Y₄CoCu₃ (space group Pmm2, orthorhombic) by DFT-r2SCAN → computed band-gap energy 0.00 eV
Ce6WO12 (space group R-3) by DFT-r2SCAN → E_form -3.49 eV atom⁻¹
AlSiCN (space group Pmn2₁, orthorhombic), (110)-oriented surface by DFT-r2SCAN → specific surface energy 2.47 J/m^2
Ra₂MnTiO₅ (space group Ima2, orthorhombic) by r²SCAN+U → atomic volume 15.7 A^3/atom
CuIn₂Se₄ (space group I4̄, tetragonal) by r²SCAN+rVV10 → transparency bandwidth above the lowest plasmon energy 0.00 eV, bandwidth of hyperbolic dispersion 0.00 eV, chroma C* 14, lightness L* 53, a* (+ red, − green) -3, b* value -14
SbSe₂ (space group P3̄m1, trigonal), (112̄2)-oriented surface by r²SCAN+rVV10 → work function Φ 4.67 eV
CaPbTe₂ (space group R3̄m, rhombohedral) by DFT-r2SCAN → net magnetic moment μ 0.00 μ_B/atom
pyrochlore Mn₂In₂O₇ by r²SCAN+U → atomic volume 10.5 A^3/atom
Ca2Pt6As3 (space group P-62m) by DFT-r2SCAN → computed band-gap energy 0.00 eV
BaSrNiWO6 (space group F-43m) by r²SCAN+U → mean free path at which the normalized cumulative κph reaches 0.5 at 300 K in r²SCAN+U BTE calculations 2.4 nm, 4-phonon to total scattering rate ratio τ_4ph⁻¹/τ_tot⁻¹ for heat-carrying modes (phonon BTE, r2SCAN+U, 300 K) 35.8 %
CdZn4Se4S (space group Imm2) by strained cells' stresses (r²SCAN) → longitudinal elastic modulus (AMSET input) 100 GPa
CsGaS₂-mC16 by DFT-HSE06 → computed band-gap energy 4.42 eV
Zr₂Ir (space group I4/mcm, tetragonal), (312)-oriented surface by DFT-r2SCAN → work function Φ 3.82 eV
Mg₃Pt₅ (space group Cmmm, orthorhombic) by DFT-r2SCAN → shear modulus 74 GPa, modulus of elasticity in tension 193 GPa
Na₃Y₃(BO₃)₄ (space group P6₃mc, hexagonal) by r²SCAN+rVV10 → shear modulus 43 GPa, modulus of elasticity in tension 109 GPa
Ag₂BeSnS₄ (space group I4̄, tetragonal) by r²SCAN+rVV10 → net magnetic moment μ 0.00 μ_B/atom
zinc-blende MgS by DFT-HSE06 → atomic volume 22.7 A^3/atom; vs lab value: MgS (Fm-3m): volume 17.61 Å³/atom (diffraction)
Li3VO4 (space group Pmn21), (120) surface by r²SCAN+rVV10 → specific surface energy 0.68 J/m^2
Zr₁₀RhSb₅ (space group I422, tetragonal) by DFT-r2SCAN → shear modulus 56 GPa, modulus of elasticity in tension 145 GPa
NdZnSbO (space group P4/nmm, tetragonal) by HSE06 with spin-orbit coupling where it matters, over all directions (remark: without spin-orbit coupling) → conduction-band effective mass 0.20 m₀
cubic BaZrO₃ by an independent-particle absorption spectrum (r²SCAN, shifted to HSE06's gap) → computed optical absorption edge minus bandgap 0.31 eV, double refraction for 589 nm light 0.000, n(589 nm) 2.08
Cu₂TiTe₃ (space group C2/m, monoclinic) by rev-vdW-DF2 → computed band-gap energy 0.00 eV
GdAgTe₂ (space group P4̄2₁m, tetragonal), temperature: 300 by Boltzmann equation in r²SCAN (remark: without scattering by spins) → directionally averaged lattice contribution to the thermal conductivity at 300 K (DFT, r2SCAN) 0.98 W m⁻¹ K⁻¹, lowest directional κL at 300 K (r2SCAN, phonon BTE) 0.98 W m⁻¹ K⁻¹, anisotropy factor κ_lat(max)/κ_lat(min) at T = 300 K from the BTE with the r2SCAN meta-GGA 1.00
CuInTeS (space group I212121) by DFT-HSE06 → computed band-gap energy 0.79 eV